First-principles data

With r2SCAN, we obtain for the (101) surface of ZnGeTe2 (space group I-42d) (remark: perhaps lowered by a distortion) an E_surf of 0.1 J/m².

Calculations on Rb2Cu2TiS4 (space group P42/mcm) with HSE06 yield an atomic volume of 24 Å3/atom. Experiment gives it a volume of 22.95 Å³/atom (153 K, diffraction).

With Boltzmann equation in the hybrid HSE06, we obtain for YZrONS (space group P-3m1) (temperature: 300) an average lattice thermal conductivity at 300 K (HSE06) of 13.5 W/m·K, a lattice thermal conductivity along the least conductive direction at 300 K (BTE, HSE06) of 8.02 W/m·K, a max/min LTC anisotropy at 300 K (DFT-HSE06 + BTE) of 2.02, a mean relative phonon linewidth at 300 K (BTE, HSE06) of 1.04 % and a HSE06 BTE fraction of phonon thermal conductivity arising from intermode tunneling at 300 K of 1.37 %.

With Meep, on PBEsol, we obtain for Ta6Nb4O7 (space group P4/mmm) (gap: HSE06) a mask's best-focus shift between two pitches of 8.5 nm and a dense-line contrast of the mask of 93.8 %.

Calculations on Al2SeO6 (space group Pnnm) with r2SCAN yield a net magnetic moment μ of 0.0 μ_B/atom.

With r2SCAN, we obtain for ScTa3O6 (space group P-62m) a bulk modulus B0 of 189 GPa.

Calculations on LiP3 (space group P1) with r2SCAN yield a bulk modulus B0 of 17 GPa.

With HSE06, we obtain for AgAs2 (space group C2/m) a net magnetic moment μ of 0.0 μ_B/atom.

With r2SCAN+U, we obtain for ZnMn2O3 (space group Imm2) an atomic volume of 13 Å3/atom.

Calculations on LiSc3Se4 (space group I4/mmm) with r2SCAN yield a calculated band gap of 0.0 eV.

With r2SCAN, we obtain for the (010) surface plane of BaSbTe3 (space group P212121) an E_surf of 0.3 J/m².

Calculations on La2Si2As2P3H (space group P21) with r2SCAN yield a r2SCAN-BTE κl ∥ a at 300 K of 4.17 W/m·K, a κ_lat,b (300 K, BTE, r2SCAN) of 6.29 W/m·K, a lattice thermal conductivity κL in the c direction at 300 K from the phonon BTE with the r2SCAN functional of 2.37 W/m·K, a phonon mean free path at 50% cumulative lattice thermal conductivity at 300 K (BTE, r2SCAN) of 35.6 nm, a direction-averaged phonon thermal conductivity of the isotopically pure crystal at 300 K from the Boltzmann transport equation with r2SCAN of 4.29 W/m·K and a 4ph scattering rate Γ_4ph normalised by the total rate for heat-carrying modes at 300 K (BTE with r2SCAN force constants) of 4.6 %.